Compound, Space group, System, Functional, Remark, Result, observed
Y2Pt3Cu, P63/mmc, (10-11) surface, DFT-r2SCAN, -, work function 3.28 eV, -
Hf3Co2Au3, P4/mmm, -, DFT-r2SCAN, -, atomic volume 17.3 Å^3/atom, -
ordered ZnTe₀.₂₅Se₀.₇₅, P-43m, -, r2SCAN+rVV10, -, enthalpy of formation -0.73 eV per atom, -
C15 V₂Ta, Fd-3m, -, DFT-r2SCAN, -, atomic volume 14.9 Å^3/atom, volume = 15.29 Å³/atom (diffraction)
AlBiTeO₆, P312, -, a fit to the RPA's screening (on r2SCAN's bands), -, reciprocal screening length 1.38 Å⁻¹, -
ε-FeSi, -, -, DFT-r2SCAN, -, incompressibility 197 GPa, "bulk modulus = 172 GPa (B20, powder, X-ray diffraction in multianvil apparatus)"
Bi₇FeAl₈B₁₆O₄₈, C2, -, DFT-HSE06, -, calculated electronic band gap 3.37 eV, -
CaAu₂Si (calcium gold silicide), Cmcm, -, DFT-r2SCAN, -, net spin moment 0.00 Bohr magnetons per atom, -
AgCu2AsS4, I-42m, -, DFT-HSE06, -, atomic volume 19.8 Å^3/atom, -
Cd₄SiS₆, Cc, "neutral vacancy on the S sublattice (V_S), S-rich", DFT-r2SCAN, -, ΔEf 2.47 eV, -
SrCu2Ga3, Cmcm, -, DFT-r2SCAN, -, atomic volume 17.9 Å^3/atom, -
Ba₃SnO₄ (barium tin oxide), Pmn2₁, -, DFT-r2SCAN, -, single-particle level of the hole polaron measured from the VBM 1.72 eV; EST (hole) 0.538 eV, -
Cd₄GeS₆, Cc, -, HSEsol, -, enthalpy of formation -0.66 eV per atom, -
SbTe₅, P2/m, (10-2) face, r2SCAN+rVV10, perhaps lowered by a distortion, E_surf 0.30 J/m², -
Hf₂CuAs (hafnium copper arsenide), P2₁/m, (012) face, DFT-r2SCAN, -, work function 3.95 eV, -
CeTeO₅, C2/c, -, G₀W₀@r2SCAN, -, "calculated minimum direct gap minus fundamental gap from G0W0, excluding exciton binding 0.08 eV", -
Zn2Sn2SbP3, C2, (100) surface, DFT-r2SCAN, -, E_surf 0.68 J/m², -
intermetallic GaSn₂Bi, R3m, (01-18) face, r2SCAN+rVV10, -, E_surf 0.66 J/m², -
MgAu14In, Amm2, "neutral In vacancy, In-rich", DFT-r2SCAN, -, ΔEf 1.01 eV, -
ScLuO₂I₂, Pmm2, -, r2SCAN+rVV10, -, atomic volume 24.3 Å^3/atom, -
SrCuBi, P63/mmc, -, DFT-PBEsol, -, mass density 7.46 g/cm³; formation energy with respect to competing phases 49 meV per atom; DOS at EF 0.05 per eV per atom, -
AgNa₅Ge₂S₇, C2/c, -, DFT-r2SCAN, -, incompressibility 30 GPa, -
AgSc₇Hf₁₆N₁₆ (silver scandium hafnium nitride), Fmmm, -, DFT-r2SCAN, -, incompressibility 171 GPa, -
ordered Sn₀.₉₃₇₅Si₀.₀₆₂₅H₄, P1, (-111) face, r2SCAN+rVV10, -, E_surf 0.08 J/m², -